At the DFT (r2SCAN) level, the molybdenum indium telluride Mo<sub>3</sub>InTe<sub>3</sub> [P6<sub>3</sub>/m] (-3% biaxial strain in the (0001) plane) shows a strain perpendicular to the (0001) plane of 0.795 %.

At the DFT-PBEsol level, Ti2MnFe [P4/mmm] shows an average volume per atom of 12.5 A^3/atom.

At the rev-vdW-DF2 level, Br2 Mn1 O2 Sn1 [Pmm2] shows a mass density of 5.022 g/cm3, a mean distance to the closest neighbouring atom of 2.274 Å, an a-axis lattice constant of 3.574 Å, a cell parameter along the b axis of 3.986 Å, a cell parameter along the c axis of 8.482 Å and a ⟨d<sub>NN</sub>⟩ (Sn site, 4-fold coordination) of 2.104 Å.

According to DFT (LDA), a two-dimensional crystal of gallium(II) sulfide has an E<sub>vac</sub> − E<sub>CBM</sub> of 3.73 eV.

According to DFT (r2SCAN), WMo3 [Cmmm] (-4.5% uniaxial strain along [010]) has a frequency of the lowest Γ-point optical mode (negative values denote imaginary frequencies) of 94.57 cm-1.

At the DFT-PBE level, the strontium calcium hafnium oxide SrCaHf<sub>2</sub>O<sub>6</sub> [P4/mmm] shows an average volume per atom of 14.0 A^3/atom.

At the DFT-PBEsol level, the lanthanum yttrium aluminum oxide LaYAl<sub>2</sub>O<sub>6</sub> [P4/mmm] (+1.6% uniaxial strain along [001]) shows an E(ε) − E(0) of 2.375 meV/atom and a uniaxial normal stress (compression negative) of 4.769 GPa.

According to GW (G₀W₀@PBEsol), the copper aluminum gallium oxide Cu<sub>2</sub>AlGaO<sub>4</sub> [P-3m1] (-3% biaxial strain in the (0001) plane, other dimensions held) has a computed lowest direct band-gap energy E<sub>dir</sub> of 3.324 eV.

At the DFT-PBE level, HfZrSi2O8 [C222] shows a heat of formation of -2.89 eV per atom.

According to DFT-PBEsol, the copper zinc cadmium oxide CuZn<sub>2</sub>CdO<sub>4</sub> [Pm] has a net spin moment of 0.12 μ_B/atom.

According to PET-MAD-S 1.6 (machine-learned potential), C1 Hf1 N1 Si1 [Cm] has a frequency of the lowest Γ-point optical mode (negative values denote imaginary frequencies) of 44.80 cm-1.

At the DFT (LDA) level, Cl1 Fe2 P1 [P4mm] shows a net spin moment of 1.05 μ_B/atom.

According to DFT (r2SCAN), the Hg-Zn-Al compound HgZnAl<sub>6</sub> [P4/mmm] (+2.4% biaxial strain in the (110) plane) has an a-axis lattice constant of 4.052 Å, a cell parameter along the c axis of 8.303 Å, a mass density of 5.219 g/cm3, a mean distance to the closest neighbouring atom of 2.791 Å, a shortest Zn–neighbor distance in the first coordination shell of 2.791 Å and a maximum first-shell bond length around zinc of 2.937 Å.

At the PBE+D3(BJ) level, Bi3As3Te4Se2 [P3m1] shows a heat of formation of -0.09 eV per atom.

According to GFN1-xTB (tight binding), SnSi3CGe3 [Cm] (-0.75% biaxial strain in the (001) plane) has an E(ε) − E(0) of 0.889 meV/atom and an average in-plane stress (tensile positive) of -0.956 GPa.

According to MACE-MPA-0+D3(BJ) (machine-learned potential), cobalt antimony sulfide [P2<sub>1</sub>3] (-0.8% biaxial strain in the (001) plane) has an average volume per atom of 15.9 A^3/atom. In experiments on unstrained CoSbS (Pmn21), the volume is 17.15 Å³/atom (diffraction).

At the DFT-PBE level, TeCr3O8 [Pm] shows a net spin moment of 0.50 μ_B/atom.

According to WC, Al5 As4 Ga1 Sb2 [P1] (+2% biaxial strain in the (100) plane) has a computed bandgap energy of 0.63 eV.

According to DFT-PBE, GaAl3O6 [R3] has an average electron effective mass of 0.37 m₀.

At the CHGNet 0.3.0 (machine-learned potential) level, fcc titanium shows a Voigt–Reuss–Hill shear modulus of 6.06 GPa, an E<sub>Hill</sub> of 17.76 GPa, an elastic constant C<sub>11</sub> of 87.90 GPa, an elastic constant C<sub>12</sub> of 81.38 GPa, an elastic constant C<sub>44</sub> of 9.17 GPa and a polycrystalline Poisson's ratio ν (Hill average) of 0.465. In the lab, Ti (alpha, hcp, P63/mmc) shows a Poisson's ratio of 0.33 (commercially pure). In the lab, Ti (α (hcp), P63/mmc) shows a shear modulus of 44 GPa (293 K) and a Young's modulus of 107 GPa (298 K).

According to PBE0, BaSrSnTiO6 [Pmm2] has a computed lowest direct band-gap energy E<sub>dir</sub> of 5.665 eV.

According to MS2, a two-dimensional crystal of Ga1 In3 S1 Se3 (+0.75% biaxial strain in its plane) (remark: doubtful) has a directionally averaged hole effective mass (harmonic mean) of 3.335 m₀.

According to HSEsol, the zinc tin oxide ZnSn<sub>3</sub>O<sub>4</sub> [I4mm] (+1% uniaxial strain along [001]) has a computed bandgap energy of 1.90 eV.

According to PET-OMAD-S (machine-learned potential), D019 Ti<sub>3</sub>Sn [P6<sub>3</sub>/mmc] has an average volume per atom of 17.3 A^3/atom.

At the DFT-PBE level, Ba1 Hf1 Mg1 O6 Ti1 [F-43m] shows an average electron effective mass of 0.35 m₀.

At the PW91 level, YInAs4Al2N8 [Cm] (remark: doubtful: it includes the strain energy of another functional's geometry) shows a heat of formation of -0.09 eV per atom.

According to HSE06@PBE, the indium aluminum nitride InAlN<sub>2</sub> [P3m1] (-2% biaxial strain in the (10-10) plane) has a computed bandgap energy of 2.14 eV. When Al0.5In0.5N (alloy, wurtzite, P63mc) is measured, the optical gap is 2.56 eV (film, sputtered on sapphire, degenerate n-type 10^20-10^21 cm-3, Burstein-Moss shifted).

According to PET-OMat-S (machine-learned potential), BaSrHf2O6 [Fm-3m] has an average volume per atom of 14.5 A^3/atom.

At the DFT-PBE level, the aluminum indium phosphide Al<sub>3</sub>InP<sub>4</sub> [P-43m] (on the lattice of Al3InAs4) (remark: without LO-TO splitting) shows a maximum zone-center phonon frequency (no LO-TO splitting) of 355 cm-1.

According to GFN1-xTB (tight binding), the indium gallium aluminum nitride In<sub>2</sub>GaAlN<sub>4</sub> [Pm] (+5.4% shear strain between [001] and [010]) has an E(ε) − E(0) of 5.087 meV/atom and a shear stress of 2.049 GPa.

According to PBE+SOC, wurtzite CdTe [P63mc] has a directionally averaged hole effective mass (harmonic mean) of 0.111 m₀. Experiment gives CdTe (F-43m) a hole mass of 0.63 m_e.

According to r2SCAN+rVV10, Nb1 Se1 Te1 [R3m] has a density of states at the Fermi level of 0.875 states/eV per atom and an average v<sub>F</sub> of 2.883 10⁵ m/s.